| compound | symmetry | case | theory | remark | result | expt. |
|---|---|---|---|---|---|---|
| titanium niobium carbide TiNb3C3 | R3m, no. 160 | - | MACE-MPA-0 (machine-learned potential) | doubtful: the cell is unstable against strain in DFT | elastic tensor component C44 9.43 GPa; Poisson's ratio (Voigt–Reuss–Hill average) 0.389 | - |
| ScSr2SbO6 | I4/m, no. 87 | (110) biaxial strain, ε = +0.8% | DFT (r2SCAN) | - | lowest Γ-point phonon frequency excluding acoustic modes (imaginary reported as negative) -44.61 cm^-1; average high-frequency dielectric constant 3.902; n_avg (long-wavelength limit, mean over directions) 1.975 | - |
| sodium silver titanium fluoride Na2AgTiF7 | Cm, no. 8 | - | DFT (PBEsol) | - | θ_D from elastic constants 246.0 K | - |
| Sn2In3GeSb3 | R3, no. 146 | - | DFT (PBEsol) | - | K_0 44 GPa | - |
| In3KAs2Te2 | P-4m2, no. 115 | - | DFT (PBEsol) | without LO-TO splitting | highest optical phonon frequency at Γ 214 cm^-1 | - |
| cesium gallium telluride CsGaTe2 | P-1, no. 2 | - | PET-OMAD-S (machine-learned potential) | doubtful | shear modulus (VRH average) 4.83 GPa; VRH-averaged elastic modulus E 12.66 GPa; Poisson's ratio (Voigt–Reuss–Hill average) 0.311; polycrystalline P-wave velocity 1.900 km s⁻¹; transverse acoustic velocity v_T in polycrystalline form 0.995 km s⁻¹; θ_D from elastic constants 97.72 K | - |
| Ni2Pd2GeSi | P4mm, no. 99 | - | DFT (PBEsol) | - | mean atomic volume 12.8 Å³ per atom | - |
| SnZnCu2Se3Te | Cm, no. 8 | (001) biaxial strain, ε = -1.2% | DFT (r2SCAN) | - | cell length a 8.134 Å; b 8.072 Å; c-axis lattice parameter 7.152 Å; crystal density 5.798 g/cc; average nearest-neighbor distance ⟨d_NN⟩ 2.455 Å; smallest first-neighbour distance of zinc 2.469 Å | - |
| RbCs2PF6 | Fm-3m, no. 225 | - | DFT (r2SCAN) | doubtful | electron band mass 1.14 m_0 | - |
| ordered Ba2Se0.5S2.5 | Cm, no. 8 | - | r2SCAN+D3(BJ)-ATM | without LO-TO splitting | highest optical phonon frequency at Γ 427 cm^-1 | - |
| NiAs-type BaO | P63/mmc, no. 194 | -3% biaxial strain in (11-20), no Poisson relaxation | hybrid DFT (HSE06) | without LO-TO splitting | highest optical phonon frequency at Γ 467 cm^-1 | unstrained BaO (Fm-3m): highest zone-centre phonon = 146 cm⁻¹ (infrared TO mode) |
| cadmium mercury beryllium telluride CdHg2BeTe4 | I-4, no. 82 | - | DFT (PBEsol) | - | θ_D from elastic constants 172.5 K | - |
| TaCs2SI5 | I4mm, no. 107 | - | optB88-vdW | - | formation enthalpy -1.45 eV per atom | - |
| Ti3InN | Pm-3m | -1% biaxial strain in the (001) plane | DFT (LDA) | - | lowest Γ-point phonon frequency excluding acoustic modes (imaginary reported as negative) 169.0 cm^-1 | - |
| HgCd2STe2 | Cm | - | DFT (r2SCAN) | - | transverse acoustic velocity v_T in polycrystalline form 1.548 km s⁻¹; θ_D from elastic constants 163.6 K | - |
| Pt5Au | P4/mmm | +2.4% biaxial strain in the (001) plane | optB88-vdW | - | computed band gap 0.00 eV | - |
| β-BiAsO4 | - | - | SCAN+rVV10 | - | formation enthalpy -1.45 eV per atom | BiAsO4 (phase not stated): formation enthalpy = -795.21 kJ/mol (298.15 K) |
| Eu2PdPtGe6 | Amm2 | - | DFT (PBEsol) | without LO-TO splitting | highest optical phonon frequency at Γ 256 cm^-1 | - |
| indium gallium aluminum antimonide InGa2AlSb4 | P-42m, no. 111 | - | SevenNet-l3i5 (machine-learned potential) | - | formation enthalpy -0.14 eV per atom | - |
| Hf-Zr-Al compound Hf2ZrAl6 | P6/mmm, no. 191 | - | PET-OMat-S (machine-learned potential) | - | mean atomic volume 17.8 Å³ per atom | - |
| copper chromium sulfide Cu2CrS4 | P-42m, no. 111 | +2% biaxial strain in (001), no Poisson relaxation | rVV10 | without LO-TO splitting | highest optical phonon frequency at Γ 445 cm^-1 | - |
| Ni-Co-Pt compound NiCo2Pt | P4/mmm, no. 123 | - | SevenNet-l3i5 (machine-learned potential) | - | formation enthalpy -0.09 eV per atom | - |
| BiRa4P3H4 | R3m, no. 160 | - | DFT (PBEsol) | - | lowest Γ-point phonon frequency excluding acoustic modes (imaginary reported as negative) 29.48 cm^-1 | - |
| Cu2CdGeSeTe3 | Cm | -1.5% biaxial strain in the (001) plane | hybrid DFT (HSE06) | - | computed smallest direct gap 0.740 eV; strain energy per atom 2.547 meV/atom; half-trace of the in-plane stress tensor (compression negative) -1.002 GPa | - |
| 2H-SiC | P63mc | - | DFT (PBEsol) | - | static dielectric constant ε_0 10.7 | SiC (phase not stated): static permittivity = 9.7 (298 K) |
| Os-Ni compound OsNi5 | Cmmm, no. 65 | - | DFT (r2SCAN) | - | crystal density 12.12 g/cc; average nearest-neighbor distance ⟨d_NN⟩ 2.485 Å; cell length a 3.543 Å; b 10.58 Å; c-axis lattice parameter 3.536 Å; avg. NN distance at the Ni site (12 neighbors) 2.500 Å | - |
| MgZrFe4 | F-43m | - | DFT (PBEsol) | without LO-TO splitting | highest optical phonon frequency at Γ 340 cm^-1 | - |
| CrB-type SrSi | Cmcm | - | r2SCAN+rVV10 | - | D(E) averaged from about 0.4 eV below to about 0.4 eV above E_F 0.362 states/eV per atom | - |
| BaMgAg2In2 | P-3m1 | - | HISS | - | D(E) averaged from about 0.2 eV below to about 0.2 eV above E_F 0.457 states/eV per atom | - |
| CoPtSi4 | P4/mmm | - | DFT (r2SCAN) | - | mean atomic volume 14.1 Å³ per atom | - |
| CdRhPdZn | F-43m | - | DFT (LDA) | - | lowest Γ-point phonon frequency excluding acoustic modes (imaginary reported as negative) 159.1 cm^-1 | - |
| Ta-Mo-Pd compound Ta2MoPd | P4/mmm, no. 123 | - | BEEF-vdW | - | computed band gap 0.00 eV | - |